crystal  symmetry  case  method  remark  result  expt.
ScPtCdAl  F-43m, cubic  -  r²SCAN  -  N(E) within ~0.2 eV of EF 0.416 states/eV per atom; average Fermi velocity 5.438 10⁵ m/s  -
Ba2RuTaO6  P4/mmm, tetragonal  +2.4% biaxial strain in the (001) plane  GGA-PBEsol  -  net magnetic moment μ 0.12 μ_B/atom  -
WS2  P63/mmc  -2.4% biaxial strain in the (0001) plane  PBE+D3(BJ)  -  out-of-plane strain ε⊥ for the (0001) orientation 0.810 %  -
VNbO4  Cm  -  PET-OMat-S (machine-learned potential)  -  V/N 13.5 Å^3/atom  -
ScAl3B2N6  P1, triclinic  -  GGA-PBE  doubtful: it includes the strain energy of another functional's geometry  enthalpy of formation -1.23 eV atom⁻¹  -
HfSi2N4  R3m  -  GGA-PBEsol  -  electron effective mass 0.32 m_0  -
Bi2NiAlO6  R3  -  PET-OMat-S (machine-learned potential)  without LO-TO splitting  ω_max(Γ) 604 cm-1  -
NaCu3F7  C2/c, monoclinic  -1.5% biaxial strain in the (010) plane  GGA-PBE  doubtful  maximum local spin moment 0.666 μB; elastic strain energy 2.753 meV per atom; average of the two in-plane principal stresses (tension taken as positive) -1.966 GPa  -
TaWN2  Pmm2  -  RPBE  -  N(E) within ~0.2 eV of EF 0.406 states/eV per atom; average Fermi velocity 4.941 10⁵ m/s  -
GaAl4Sb5  Imm2, orthorhombic  +1.5% biaxial strain in the (100) plane  PET-MAD-S 1.6 (machine-learned potential)  -  V/N 30.0 Å^3/atom  -
ZrReS4  P-6m2, hexagonal  -  SCAN  -  N(E) within ~0.2 eV of EF 0.476 states/eV per atom  -
EuIn2Si2  P4mm  -2.4% uniaxial strain along [001]  GGA-PBEsol  -  maximum local spin moment 6.550 μB; elastic strain energy 3.088 meV per atom; uniaxial stress (tension positive) -1.332 GPa  -
α-cristobalite SiO2  -  -  SevenNet-l3i5 (machine-learned potential)  without LO-TO splitting  ω_max(Γ) 1173 cm-1  highest zone-centre phonon 1196 cm⁻¹ (powder, infrared spectroscopy)
InGa3Al2N6  Cm, monoclinic  +1% uniaxial strain along [010]  HSE06@PBE  -  computed minimum direct band gap 3.026 eV  -
MnCo  P-6m2  +1.5% uniaxial strain along [0001]  GGA-PBEsol  -  N(E) within ~0.2 eV of EF 1.335 states/eV per atom; average Fermi velocity 3.155 10⁵ m/s; elastic strain energy 3.545 meV per atom; uniaxial stress (tension positive) 7.598 GPa  -
CdSiMoO6  P312, trigonal  -  BLYP  doubtful  hole effective mass (harmonic mean over directions) 1.686 m_0  -
Fe6Co2PtNi3  Pm, monoclinic  -1.2% biaxial strain in the (001) plane  GGA-PBE  -  lattice parameter along the a axis 5.695 angstrom; length of lattice vector b 3.530 angstrom; unit-cell parameter c 7.355 angstrom; crystal density 9.746 g/cc; average nearest-neighbor distance 2.486 angstrom; shortest Fe–neighbor distance in the first coordination shell 2.460 angstrom  -
TlKMnF4  I4mm, tetragonal  -  CHGNet 0.3.0+D3(BJ) (machine-learned potential)  without LO-TO splitting  ω_max(Γ) 349 cm-1  -
Rb4Ca3CdCl12  Im-3m  +1.5% uniaxial strain along [001], other dimensions held  LDA  doubtful  hole effective mass (harmonic mean over directions) 1.507 m_0  -
W3MoTe8  P-6m2  +3% biaxial strain in the (0001) plane  rev-vdW-DF2  doubtful  hole effective mass (harmonic mean over directions) 1.122 m_0  -
PdSe2  Pbca, orthorhombic  -  LDA  -  V/N 19.2 Å^3/atom  volume 21.20 Å³/atom (diffraction)
Ga2NP  P3m1, trigonal  +1.5% biaxial strain in the (0001) plane  GGA-PBEsol  -  out-of-plane strain ε⊥ for the (0001) orientation -0.791 %  -
Ni5Pd  P-3m1  -  EAM (force field)  -  minimum optical phonon frequency ω_min at the Γ point (imaginary modes negative) 28.87 cm-1  -
ScTaFeCo  P4mm, tetragonal  -  PET-OMat-S (machine-learned potential)  -  polycrystalline shear modulus in the Voigt-Reuss-Hill approximation 70.04 GPa; Young's modulus E in the Hill approximation 180.6 GPa; elastic modulus C11 260.4 GPa; elastic modulus C12 92.65 GPa; elastic modulus C13 93.50 GPa; elastic modulus C33 210.2 GPa  -
damiaoite (PtIn2)  -  +2% biaxial strain in the (001) plane, other dimensions held  GGA-PBEsol  doubtful  elastic strain energy 12.02 meV per atom  -
BaSrHf2O6  Fm-3m  -  GGA-PBEsol  -  V/N 14.1 Å^3/atom  -
ZnAl  Fd-3m, cubic  -  r²SCAN  -  enthalpy of formation 0.18 eV atom⁻¹  -
Cs2AgInBr6  P4/mmm, tetragonal  -  optB88-vdW  -  V/N 33.9 Å^3/atom  -
CdCl2  R-3m, rhombohedral  -1.5% uniaxial strain along [1-100]  PBE+D3(BJ)  -  V/N 24.9 Å^3/atom  unstrained CdCl2 (R-3m): volume 24.94 Å³/atom (diffraction)
MnCo4Ni3  P-4m2, tetragonal  -  GGA-PBE  doubtful: the average over energy may be far from the value at the Fermi level itself, and can even change the other way  N(E) within ~0.2 eV of EF 1.075 states/eV per atom  -
B1 LaAs  -  -  GGA-PBEsol  without LO-TO splitting  ω_max(Γ) 130 cm-1  -
CaZn2P2  P-3m1, trigonal  -0.75% biaxial strain in the (11-20) plane  GLLB-SC  -  electron effective mass 0.32 m_0  -